Calculated properties

Q: What does rVV10 give for monoclinic AgNCO in Cm, No. 8?
A: The atomic volume is 14.7 Å3/atom.

Q: What does rev-vdW-DF2 give for tetragonal CoPb2O2Cl2 in I4/mmm, No. 139?
A: The atomic volume is 18.1 Å3/atom.

Task: estimate the LAK result for ZrS in P4/nmm (+1.5% biaxial strain in the (110) plane).
Answer: atomic volume 19.3 Å3/atom
Experiment gives unstrained ZrS (P4/nmm) a volume of 19.88 Å³/atom (diffraction).

Task: estimate the PET-OMat-S (machine-learned potential) result for tetragonal InPd2Hf in P4/mmm, No. 123 (-1.5% [100] uniaxial strain).
Answer: atomic volume 18.5 Å3/atom